ordered Mg<sub>0.25</sub>Cd<sub>0.75</sub>S (space group R3m, No. 160), -1.5% biaxial strain parallel to (10-10) | HISS (remark: without LO-TO splitting) | highest-frequency Γ mode without LO–TO splitting 384 cm^-1
LiNbOsPb (space group F-43m, No. 216), lattice fixed to that of LiNbOsSn | LDA | calculated band-gap energy 0.33 eV
MoCu<sub>2</sub> (space group C2/c, No. 15) | SOGGA | density of states within about 0.2 eV of the Fermi energy 0.679 states/eV per atom
Cs3AgTe (space group P63/m), -1.5% uniaxial strain along [0001], other dimensions held | r2SCAN | mean nearest-neighbour distance 3.429 angstrom | minimum first-shell coordination distance d<sub>min</sub> of Cs 3.497 angstrom | longest Cs bond length in the first coordination shell 3.928 angstrom
YAgAu<sub>2</sub> (space group I4/mmm, No. 139) | BEEF-vdW | calculated band-gap energy 0.00 eV
TaWV<sub>2</sub>C<sub>4</sub> (space group P3m1, No. 156) | r2SCAN+SOC | volume per atom 10.1 Å^3/atom
Y<sub>2</sub>C<sub>3</sub>N<sub>6</sub> (space group C2/m, No. 12) | r2SCAN | bulk modulus K 110 GPa
Ba<sub>2</sub>CaMoO<sub>6</sub> (space group C2/m, No. 12) | r2SCAN | volume per atom 14.8 Å^3/atom; vs experiment: Ba2CaMoO6 (Fm-3m): volume 14.71 Å³/atom (diffraction)
YPtAs (space group P63mc) | MACE-MPA-0 (machine-learned potential) | formation energy from the elements -1.21 eV per atom
K<sub>6</sub>OSI<sub>2</sub> (space group Fm-3m, No. 225) | HSE06 | calculated band-gap energy 2.44 eV
ordered In<sub>0.6</sub>Ga<sub>0.4</sub>Sb (space group I-4m2, No. 119) | PBEsol | calculated band-gap energy 0.00 eV
CdAlSbS (space group R3m, No. 160) | PBEsol (remark: without LO-TO splitting) | highest-frequency Γ mode without LO–TO splitting 405 cm^-1
ordered Sn<sub>0.5</sub>Ge<sub>0.5</sub>S<sub>2</sub> (space group I-4, No. 82), +4.5% biaxial strain parallel to (100) | MVS | calculated direct gap E<sub>g</sub>,dir 3.243 eV
LuSeH (space group P-6m2, No. 187) | LDA | volume per atom 14.4 Å^3/atom
Na2Be2AsP (space group C2/m) | r2SCAN | formation energy from the elements -0.56 eV per atom
La<sub>2</sub>Ni<sub>2</sub>O<sub>3</sub>N (space group Fmmm, No. 69) | PBEsol | formation energy from the elements -1.86 eV per atom
LaPdAs<sub>2</sub> (space group R-3m, No. 166) | HSE06 | calculated band-gap energy 0.00 eV
W<sub>4</sub>GaGeC<sub>2</sub> (space group P-6m2, No. 187) | rSCAN | density of states within about 0.2 eV of the Fermi energy 0.444 states/eV per atom
KTaO<sub>3</sub> (space group Cmmm, No. 65) | TM | total-energy difference E − E_Pm-3m 45.01 meV/atom
CuZn<sub>2</sub>AlS<sub>4</sub> (space group I-42m, No. 121) | PET-MAD-S 1.6 (machine-learned potential) | polycrystalline shear modulus in the Voigt-Reuss-Hill approximation 32.75 GPa | isotropic Young's modulus in the Voigt–Reuss–Hill (VRH) scheme 85.99 GPa | c<sub>11</sub> 102.2 GPa | c<sub>12</sub> 62.59 GPa | c<sub>13</sub> 64.05 GPa | c<sub>33</sub> 103.2 GPa
SnS (space group Cmc2<sub>1</sub>, No. 36), -4.5% biaxial strain parallel to (001) | r2SCAN+rVV10 | longest S bond length in the first coordination shell 2.612 angstrom | perpendicular strain ε<sub>⊥</sub> along the (001) normal 6.443 %
Gd<sub>2</sub>La<sub>2</sub>O<sub>3</sub>N (space group Pm, No. 6) | HSE06 (remark: doubtful: the cell and its end members may not have kept one structure) | E<sub>mix</sub> (ref. GdLaO<sub>2</sub> and GdLaN<sub>2</sub>, both R-3m) -53.36 meV/atom
fluorite-type SrCl<sub>2</sub>, -1.5% biaxial strain parallel to (001) | r2SCAN | calculated direct gap E<sub>g</sub>,dir 5.957 eV; vs experiment: unstrained SrCl2 (Fm-3m): band gap 7.5 eV
B2NP (space group P-4m2), -2% uniaxial strain along [001] | HSE06 | calculated band-gap energy 1.38 eV
LaRh2Cu4 (space group I4/mmm) | MACE-MPA-0 (machine-learned potential) | polycrystalline shear modulus in the Voigt-Reuss-Hill approximation 32.25 GPa | isotropic Young's modulus in the Voigt–Reuss–Hill (VRH) scheme 88.54 GPa | c<sub>11</sub> 149.9 GPa | c<sub>12</sub> 103.0 GPa | c<sub>13</sub> 82.57 GPa | c<sub>33</sub> 211.2 GPa
In<sub>2</sub>Te (space group P-3m1, No. 164) | MS2 | density of states within about 0.2 eV of the Fermi energy 0.334 states/eV per atom | mean Fermi velocity ⟨v<sub>F</sub>⟩ 8.050 10⁵ m/s
Mg2Si (space group Fm-3m), -2.4% uniaxial strain along [001] | r2SCANh | calculated direct gap E<sub>g</sub>,dir 2.856 eV; vs experiment: unstrained Mg2Si (Fm-3m): smallest direct gap 2.17 eV (roughly, at 77 K, by reflectivity)
HfFe<sub>5</sub> (space group F-43m, No. 216), pressure: 5 GPa | optPBE-vdW | density of states within about 0.2 eV of the Fermi energy 0.898 states/eV per atom | spin polarization near the Fermi level -24.23 % | largest single-site spin moment (m<sub>max</sub>) 2.766 Bohr magnetons
TiPdGe (space group P-62m, No. 189), -1% uniaxial deformation along [11-20] | HSE06 | volume per atom 15.4 Å^3/atom; vs experiment: unstrained TiPdGe (P-62m): volume 15.52 Å³/atom (293 K, diffraction)
Ga<sub>6</sub>P<sub>3</sub>Sb<sub>2</sub>As (space group Cm, No. 8) | PBEsol | volume per atom 23.1 Å^3/atom
CsRbLi2Zn2O4 (space group C222) | r2SCAN | static dielectric constant 12.9
BP (space group R-3m, No. 166) | evGW0@PBEsol | calculated band-gap energy 1.49 eV; vs experiment: BP (zinc blende, F-43m): band gap 2.0 eV